crystal & symmetry & system & theory & remark & result & experiment \\
\hline
MgCdZnO3 & Cm, No. 8 & +1.5% biaxial strain parallel to (001) & r2SCAN meta-GGA & doubtful & hole effective mass (harmonic mean over directions) 0.849 m0 & - \\
ordered In0.5Ga0.5N & P-4m2, No. 115 & uniaxial [100] strain of -1% & DFT (PBEsol) & - & E_strained − E_unstrained 0.905 meV per atom; σ (uniaxial, tension positive) -2.071 GPa & - \\
SrCr2As2 & I4/mmm, No. 139 & uniaxial [001] strain of +1.2% & DFT (PBE) & - & magnetization M 0.00 μ_B/atom & - \\
AsTaO4 & Cmmm, No. 65 & external pressure of 4.5 GPa & DFT-LDA & - & electron effective mass 0.28 m0 & - \\
MgCd2ZnS4 & Pmmm & - & DFT (PBE) & - & volume 19.2 Å^3/atom & - \\
HfZrSe2Te2 & - & two-dimensional crystal, +6% uniaxial strain along the shortest lattice vector, other dimensions fixed & DFT (PBEsol) & doubtful: the gap is so narrow that the bands may be crossed or inverted & computed band gap 0.12 eV & - \\
Sr3MgCrO6 & C2/c, No. 15 & - & PBE+U & - & volume 13.6 Å^3/atom & - \\
cobalt (Co) & Fd-3m, No. 227 & - & DFT (PBEsol) & - & magnetization M 1.69 μ_B/atom & Co (P63/mmc): saturation moment per atom 1.715 μB (single crystal, Magnetic balance from -183 degC up) \\
SmLa & R-3m, No. 166 & - & SevenNet-0 (machine-learned potential) & - & ΔH_f 0.01 eV/atom & - \\
Ru5Pt3 & P-6m2 & - & SCAN & - & average DOS within approximately ±0.2 eV of the Fermi level 1.053 states/eV per atom & - \\
TiSi2C3 & I-4m2, No. 119 & +2% biaxial strain parallel to (001) & DFT-LDA & - & computed minimum direct band gap 0.803 eV & - \\
GeSiSb2O & Cc, No. 9 & - & DFT (PBEsol) & without LO-TO splitting & highest Γ-point phonon frequency 793 cm-1 & - \\
nickel monoaluminide (NiAl) & R-3m, No. 166 & +3% biaxial strain parallel to (0001) & DFT (PBEsol) & - & volume 12.7 Å^3/atom & unstrained NiAl (Pm-3m): volume 11.96 Å³/atom (diffraction) \\
Pb2SnZrO6 & Fm-3m & - & r2SCAN meta-GGA & - & volumetric mass density 8.579 g/cc; mean nearest-neighbour distance 2.218 Å; a-axis length 8.231 Å; avg. NN distance at the Sn site (6 neighbors) 2.041 Å & - \\
Cs2NaYCl6 & Fm-3m & - & r2SCAN meta-GGA & - & bulk modulus B 22 GPa & - \\
VSn3S8 & - & two-dimensional crystal, +3% in-plane biaxial strain & RPBE & - & computed band gap 0.00 eV & - \\
Ta2MoLi & Fm-3m, No. 225 & - & WC & - & DOS at E_F 0.832 states/eV per atom & - \\
ordered W0.5Mo0.5Se2 & P-6m2, No. 187 & +2.4% biaxial strain parallel to (0001) & PET-OMAD-S+D3(BJ) (machine-learned potential) & - & lowest zone-center optical phonon frequency (negative if imaginary) 31.35 cm-1 & - \\
ordered Sn0.25Si0.75O2 & Immm, No. 71 & - & r2SCAN+D3(BJ)-ATM & - & bulk modulus B 277 GPa & - \\
CaZn2P2 & P-3m1 & - & TPSS & doubtful: it includes the strain energy of another functional's geometry & ΔH_f -0.71 eV/atom & - \\
Fe2Co3Pd3 & P-4m2, No. 115 & - & DFT (PBE) & - & volume 13.0 Å^3/atom & - \\
LuGa2AlO6 & R3, No. 146 & - & DFT (PBE) & without LO-TO splitting & highest Γ-point phonon frequency 659 cm-1 & - \\
hcp Au & P63/mmc & - & DFT (PBE) & without LO-TO splitting & highest Γ-point phonon frequency 144 cm-1 & - \\
ordered Cd0.5Zn0.5Cl2 & - & two-dimensional crystal, +2.4% in-plane biaxial strain & DFT-LDA & without LO-TO splitting & highest Γ-point phonon frequency 253 cm-1 & - \\